NbTa2Si2C5 in P3m1 by r2SCAN+SOC => volume 12.6 Å³/atom
stannite-type HgCu2GeS4 by PBEsol => volume 19.5 Å³/atom; vs measured: volume = 19.84 Å³/atom (diffraction)
ZrMo2N3 in P4/nmm by HISS => volume 10.4 Å³/atom
rock-salt zinc(II) oxide in Fm-3m by PBEsol => volume 9.7 Å³/atom; vs measured: ZnO (P63mc): volume = 11.80 Å³/atom (diffraction)
SnAl2ZnAs4 in I-42m by HSE06 => volume 24.2 Å³/atom
trimagnesium dinitride in R-3c, at 4 gigapascals by PET-OMat-S (machine-learned potential) => volume 11.9 Å³/atom
Ti3Pt2PdGa2Al in Amm2 by SevenNet-l3i5 (machine-learned potential) => volume 15.8 Å³/atom
Zn3K6O in C2/m by MACE-MPA-0 (machine-learned potential) => volume 38.2 Å³/atom
4H-germanium, [11-20] axis strained uniaxially by -0.8% by HSE06 => volume 22.8 Å³/atom; vs measured: unstrained Ge (Fd-3m): volume = 22.64 Å³/atom (298 K, diffraction)
Ti5GaAl4 in P4/mmm by PET-MAD-S 1.6 (machine-learned potential) => volume 16.0 Å³/atom
Ca3Sr2BaAs6 in R32 by HSE06 => volume 29.7 Å³/atom
SnCoLa2 in R3m by LDA => volume 23.1 Å³/atom
ordered In0.5Al0.5P0.75Sb0.25 in R3m, -1% biaxial strain parallel to (11-20) by PET-OMat-S (machine-learned potential) => volume 25.5 Å³/atom
L12 Ti3Al in Pm-3m by LDA => volume 15.5 Å³/atom; vs measured: Ti3Al (P63/mmc): volume = 16.72 Å³/atom (300 K, diffraction)
ordered CdS0.75Te0.25 in Cm, [100] axis strained uniaxially by -0.5% by PET-OMAD-S (machine-learned potential) => volume 26.9 Å³/atom
ordered K0.5Na0.5CdBi in P4mm by HISS+SOC => volume 32.2 Å³/atom